First-principles data

| Crystal | Symmetry | Theory | Result | experiment |
|---|---|---|---|---|
| VCr2Ga | Ama2 | r2SCAN | plasma energy ħω_p 2.36 eV; root-mean-square Fermi velocity 2.35 ×10⁵ m/s; figure of merit ρ<sub>0λ</sub> 23.7 ×10⁻¹⁶ Ω m²; minimum plasma frequency 2.22 eV; highest plasma frequency ω<sub>p</sub> in any direction 2.60 eV; electrical resistivity times electron mean free path (ρ·λ) for transport along the best axis 19.6 ×10⁻¹⁶ Ω m² | - |
| Li<sub>2</sub>TlPuO<sub>6</sub> (lithium thallium plutonium oxide) | No. 146 | HSE06 | theoretical band gap E<sub>g</sub> 2.2 eV | - |
| Y3CrS6 | Pnnm | r2SCAN | effective mass of electrons 0.49 m_0 | - |
| ordered BaSe<sub>0.25</sub>S<sub>0.75</sub> | No. 10 | r2SCAN+rVV10 | modulus of rigidity 22.5 GPa; Young's modulus (Y) 57.5 GPa; transverse contraction ratio 0.28; density 4.56 g/cc; bulk modulus (K) 42.8 GPa; universal anisotropic index 0.49 | - |
| AsClNbO<sub>5</sub>Rb | No. 129 | HSE06 | theoretical band gap E<sub>g</sub> 4.8 eV | - |
| C<sub>14</sub>H<sub>12</sub>N<sub>2</sub>O<sub>4</sub> | No. 2 | r2SCAN+rVV10 | mean atomic volume 9 Å³/atom | volume 9.71 Å³/atom (173 K, diffraction) |
| YMn6Sn4Ge2 | P6/mmm | r2SCAN | EFG tensor eigenvalue V<sub>zz</sub> for Ge -7.87 ×10²¹ V/m²; η<sub>Q</sub>(Ge) 0.12; unsigned quadrupole coupling constant (QCC) of Ge 37.3 MHz; frequency of the uppermost Ge NQR line 6.21 MHz | - |
| NaO<sub>8</sub>P<sub>2</sub>Sb | No. 12 | r2SCAN + SOC | r2SCAN gap with SOC 3.42 eV | - |
| Li<sub>2</sub>Y<sub>2</sub>NpS<sub>6</sub> (lithium yttrium neptunium sulfide) | No. 12 | r2SCAN | energy above hull (E<sub>hull</sub>) 28 meV per atom; cohesion energy 5.07 eV/atom; density 4.14 g/cc; energy of formation including the spin-orbit interaction -2.028 eV/atom | - |
| Y-Fe-Ag compound Y<sub>5</sub>Fe<sub>2</sub>Ag | No. 140 | r2SCAN | highest spin moment in any atom-centred sphere 2.55 Bohr magnetons; E(best non-AM order) − E(best AM order) -109 meV per magnetic atom | - |
| Hg<sub>2</sub>Ga<sub>2</sub>Br<sub>7</sub> (mercury gallium bromide) | No. 8 | r2SCAN+rVV10 | theoretical energy gap including spin-orbit interaction 0.00 eV | - |
| VMoAs<sub>2</sub> (vanadium molybdenum arsenide) | No. 26 | r2SCAN | density of states at the Fermi level 0.37 per eV per atom | - |
| YTi2Ga2 | I4/mmm | r2SCAN | plasma energy ħω_p 3.25 eV; root-mean-square Fermi velocity 3.22 ×10⁵ m/s; figure of merit ρ<sub>0λ</sub> 16.2 ×10⁻¹⁶ Ω m²; minimum plasma frequency 2.71 eV; highest plasma frequency ω<sub>p</sub> in any direction 3.49 eV; electrical resistivity times electron mean free path (ρ·λ) for transport along the best axis 13.9 ×10⁻¹⁶ Ω m² | - |
| Fe-Ir compound Fe<sub>5</sub>Ir<sub>4</sub> | No. 139 | r2SCAN | mean atomic volume 13 Å³/atom | - |
| ordered CaRh<sub>2</sub>Sn<sub>0.5</sub>Ge<sub>1.5</sub> | No. 115 | r2SCAN | density of states at the Fermi level 0.46 per eV per atom | - |
| Y4AlSi3 | Pmm2 | r2SCAN | 450 nm reflectance 42 %; 550 nm reflectance 42 %; 633 nm reflectance 42 %; 650 nm reflectance 42 % | - |